Calculations on CuCoSnSe4 (space group Imma) with DFT (PBEsol) yield a bulk modulus K of 81 GPa.
Calculations on Sc5Ag4Sn (space group P4/mmm) with WC (remark: doubtful: the average over energy may be far from the value at the Fermi level itself, and can even change the other way) yield a density of states within about 0.2 eV of the Fermi energy of 0.924 states/eV per atom.
As measured, Ni3Al (Pm-3m) has a Debye temperature of 462 K (from elastic constants, from measured elastic constants). With SevenNet-0 (machine-learned potential), we obtain for D022 trinickel aluminide a θ_D^el of 407.3 K.
Calculations on InB6N4As3 (space group Imm2) with PET-OMat-S (machine-learned potential) yield an isotropic shear modulus μ (Hill approximation) of 109.3 GPa, an aggregate Young's modulus Y (VRH) of 273.0 GPa, a ν (Hill average) of 0.249, a Vickers hardness (empirical model) of 16.51 GPa, an isotropic aggregate V_P of 7.880 km s⁻¹ and a polycrystalline transverse sound velocity of 4.558 km s⁻¹.
With MEAM (force field), we obtain for CrNi3 (space group Pmmm) ((001)-plane biaxial strain: +0.5%) a cell volume per atom of 11.2 Å³ per atom.
With DFT (r2SCAN), we obtain for ordered Pb2SnS1.5Te1.5 (space group P3m1) a cell parameter a of 4.386 angstrom, a c-axis lattice parameter of 21.47 angstrom, a crystal density of 7.174 g/cm3 and an average nearest-neighbor distance of 3.038 angstrom.
With rVV10, we obtain for TaSn2Pt2Se10 (space group P-3m1) a cell volume per atom of 24.2 Å³ per atom.
With r2SCAN+rVV10, we obtain for ordered Sc2Al0.5In0.5Si2 (space group P4/m) ([110]–[001] shear strain: +6.75%) a density of states within about 0.2 eV of the Fermi energy of 0.343 states/eV per atom, a total energy per atom referenced to zero strain of 23.81 meV per atom and a shear stress τ of 6.307 GPa.
Calculations on Sc3IrZn2 (space group I4/mmm) (+2% biaxial strain in the (001) plane, other dimensions held) with DFT (r2SCAN) yield an average nearest-neighbor distance of 2.851 angstrom, a d_min(Ir–first shell) of 2.829 angstrom and a maximum first-shell Ir–neighbour separation r_max of 2.893 angstrom.
With DFT (r2SCAN), we obtain for CaAg2SnS4 (space group I222) a ΔH_f of -0.81 eV/atom.
With HSE12, we obtain for CoPtMn2 (space group I-4m2) a theoretical energy band gap of 0.00 eV.
Calculations on a free-standing 2D crystal of ordered WSSe0.5Te0.5 with GW (G0W0@r2SCAN) yield a theoretical energy band gap of 2.31 eV.
With DFT (r2SCAN), we obtain for LiRuNiGa (space group F-43m) a ΔH_f of -0.15 eV/atom.
Calculations on C28H14Br2N4 (space group P-1) with rVV10 yield a bulk modulus K of 15 GPa.
With r2SCAN+D3(BJ), we obtain for ordered Sb2S1.5SeTe0.5 (space group P3m1) (uniaxial strain ε = +1.5% along [1-100]) a cell volume per atom of 26.9 Å³ per atom.
With DFT (r2SCAN), we obtain for BaHfP2O8 (space group P-3m1) (remark: doubtful: two programs disagree under PBEsol) a c-axis lattice parameter of 7.490 angstrom.
Calculations on Sr2Rh4NiSb3 (space group P-4m2) with MACE-MPA-0 (machine-learned potential) yield an elastic tensor component C44 of 34.81 GPa, a ν (Hill average) of 0.354, an isotropic aggregate V_P of 3.969 km s⁻¹, a polycrystalline transverse sound velocity of 1.887 km s⁻¹ and a θ_D^el of 228.7 K.
With DFT (PBEsol), we obtain for ordered Hg0.5Zn0.5S0.25Te0.75 (space group R3m) a ΔH_f of -0.25 eV/atom.
In experiments on unstrained HfSiO4 (amorphous), the band gap is 6.0 eV. With hybrid DFT (HSE06), we obtain for zircon-type hafnium silicate ((001)-plane biaxial strain: +0.5%) a theoretical energy band gap of 7.20 eV.
Calculations on Ba2Mo2NO5 (space group P4/mmm) with DFT (r2SCAN) yield a density of states within about 0.2 eV of the Fermi energy of 0.255 states/eV per atom.
With DFT (r2SCAN), we obtain for Zr4WN5 (space group R-3m) a crystal density of 8.830 g/cm3, an average nearest-neighbor distance of 2.253 angstrom, a cell parameter a of 3.220 angstrom, a c-axis lattice parameter of 38.88 angstrom and an average W-site bond length (6 nearest neighbors) of 2.200 angstrom.
Measurements on unstrained Co2B (I4/mcm) find an ordered moment of 0.81 μB (single crystal, for Co, magnetometry). Calculations on dicobalt boride (space group I4/mcm) (uniaxial strain ε = -1% along [110]) with SOGGA11 yield a density of states within about 0.2 eV of the Fermi energy of 1.125 states/eV per atom, an electron spin polarization in an energy window around E_F of -51.49 %, a largest on-site spin moment of 1.031 Bohr magnetons, a total energy per atom referenced to zero strain of 0.670 meV per atom and a uniaxial normal stress (compression negative) of -2.687 GPa.
With DFT (r2SCAN), we obtain for Cu4P3Se4 (space group P-1) a cell parameter a of 6.433 angstrom, a cell parameter along the b axis of 7.072 angstrom, a c-axis lattice parameter of 10.60 angstrom, a crystal density of 4.993 g/cm3 and an average nearest-neighbor distance of 2.243 angstrom.
Calculations on CsAgSe (space group Cmcm) with DFT (r2SCAN) yield an isotropic shear modulus μ (Hill approximation) of 5.72 GPa, an aggregate Young's modulus Y (VRH) of 15.16 GPa, a ν (Hill average) of 0.324, an isotropic aggregate V_P of 2.238 km s⁻¹ and a polycrystalline transverse sound velocity of 1.142 km s⁻¹.
Calculations on Ba2CaCu2Tl2O8 (space group I4/mmm) (pressurized to 16 GPa) with DFT (r2SCAN) yield a density of states within about 0.4 eV of the Fermi energy of 0.145 states/eV per atom.
With DFT (PBEsol), we obtain for ordered Sn3Te0.5Se0.5 (space group Pmm2) ((010)-plane biaxial strain: -0.8%) a cell volume per atom of 27.3 Å³ per atom.
Calculations on Cs2RbTaS2Se2 (space group P2) with hybrid DFT (HSE06) yield a ΔH_f of -1.32 eV/atom.
With DFT (LDA), we obtain for Ba3RhC3N3 (space group P6_3/m) a theoretical energy band gap of 0.63 eV.
Calculations on ordered HfSnS2.5Se1.5 (space group Pm) (in the Hf2Ti2S5Se3 lattice) with HSE06+D3 yield a theoretical energy band gap of 0.57 eV.
Calculations on PuRhGa (space group P-62m) with optB88-vdW (remark: not the ground state) yield a density of states within about 0.2 eV of the Fermi energy of 2.404 states/eV per atom, an electron spin polarization in an energy window around E_F of 69.56 % and a largest on-site spin moment of 4.971 Bohr magnetons.
With HSE06+D3, we obtain for W3Se3S2Te (space group Cm) ([100]–[010] shear strain: +2.25%) a theoretical energy band gap of 1.35 eV.
With r2SCAN+SOC, we obtain for Nb2RuIrO8 (space group Imm2) ((001)-plane biaxial strain: +1%) a net spin moment of 0.08 Bohr magnetons per atom.